C7H6ClNO4S (No. 2)
functional: GAM
theoretical minimum direct band gap: 2.623 eV

scheelite-type CaMoO4 (No. 88)
functional: mBJ
theoretical minimum direct band gap: 4.293 eV
observed: band gap 3.87 eV (powder, optical band gap)

SrCu6F8 (No. 148), (0001)-plane biaxial strain: +2.25%, cell clamped out of plane
functional: evGW0@r2SCAN
theoretical minimum direct band gap: 1.958 eV

CsRb2ReO4 (No. 82)
functional: PBEsol+SOC
theoretical minimum direct band gap: 1.945 eV

Cd3Zn2STe4 (No. 160)
functional: r²SCAN
theoretical minimum direct band gap: 0.564 eV

Cd4HgSe5 (No. 82)
functional: HSE
theoretical minimum direct band gap: 1.142 eV
reciprocal of the direction-averaged inverse hole effective mass: 0.221 m0

AsFCl2 (No. 8)
functional: HSE06+D3(BJ)
theoretical minimum direct band gap: 4.824 eV
reciprocal of the direction-averaged inverse hole effective mass: 1.574 m0

Ca4MgCdP2As2 (No. 8), (001)-plane biaxial strain: +1%, cell clamped out of plane
functional: r2SCANh
theoretical minimum direct band gap: 2.209 eV

Hf2Ni2AlAs (I-42d), +1% uniaxial strain along [001]
functional: GW (G0W0 from HSE06)
theoretical minimum direct band gap: 1.112 eV

Zn4STe3 (No. 215)
functional: TASK
theoretical minimum direct band gap: 2.405 eV

CO2 (No. 205)
functional: DFT-LDA
theoretical minimum direct band gap: 7.741 eV

ZrTiSnS6 (No. 156)
functional: B3LYP
theoretical minimum direct band gap: 1.756 eV

Li3SbO4 (I4/mmm)
functional: GW (G0W0 from r2SCAN)
theoretical minimum direct band gap: 4.590 eV

C4H6O2 (No. 14), at a pressure of 1.5 GPa
functional: RS-DDH
theoretical minimum direct band gap: 9.049 eV

BePb3S4 (No. 121)
functional: B3LYP
theoretical minimum direct band gap: 1.276 eV

ZnCd4S4Se (No. 1), uniaxial strain ∥ [010]: -1%
functional: HSE
theoretical minimum direct band gap: 2.109 eV
energy difference ΔE with respect to the unstrained lattice: 0.539 meV per atom
uniaxial tensile stress (negative in compression): -0.569 GPa

AgAlGeSe4 (No. 82)
functional: HSE
theoretical minimum direct band gap: 2.554 eV
reciprocal of the direction-averaged inverse hole effective mass: 1.093 m0

Be2Hg3S4Se (No. 44)
functional: HSE
theoretical minimum direct band gap: 1.409 eV

LiAgIn2Se4 (No. 82), biaxially strained by +2% in the (100) plane
functional: PBE0
theoretical minimum direct band gap: 2.317 eV

Mg2Hg3ZnS6 (No. 156), at a pressure of 1 GPa
functional: GGA-PBEsol
theoretical minimum direct band gap: 0.501 eV

La2NP (No. 129), at a pressure of 2 GPa
functional: HSE
theoretical minimum direct band gap: 0.400 eV

Ba2CdSe2F2 (No. 115), shear strain of +2.4% between the [100] and [001] directions
functional: HSE
theoretical minimum direct band gap: 2.893 eV
median of the optical transition energies: 6.701 eV
energy difference ΔE with respect to the unstrained lattice: 1.318 meV per atom
shear stress component: 0.703 GPa

In6GaSb7 (No. 146)
functional: HSE
theoretical minimum direct band gap: 0.335 eV

BaAs2O6 (C2/c)
functional: DD-r2SCANH
theoretical minimum direct band gap: 6.571 eV

MgHgS2 (No. 8), (001)-plane biaxial strain: +2%, cell clamped out of plane
functional: HSE
theoretical minimum direct band gap: 1.962 eV
energy difference ΔE with respect to the unstrained lattice: 7.678 meV per atom
mean in-plane stress (negative in compression): 2.459 GPa

BaCdH4F8 (F222), on the lattice of SrCdH4F8
functional: HSE
theoretical minimum direct band gap: 8.247 eV

Rb2KNaCu2P2 (Pm)
functional: PBEsol0
theoretical minimum direct band gap: 2.461 eV

ScSeF (No. 12)
functional: vdW-DF-cx
theoretical minimum direct band gap: 1.711 eV

KTlCl4 (No. 88)
functional: evGW@r2SCAN
theoretical minimum direct band gap: 6.077 eV

Ca2ScAgS4 (No. 10), uniaxial strain ∥ [100]: -1.2%
functional: GGA-PBEsol
theoretical minimum direct band gap: 0.919 eV

Pb3Be3S2Se4 (No. 8), uniaxial strain ∥ [010]: -1.5%
functional: GLLB-SC
theoretical minimum direct band gap: 2.475 eV

Ga5AlB2N8 (No. 156)
functional: DFT-LDA
theoretical minimum direct band gap: 2.788 eV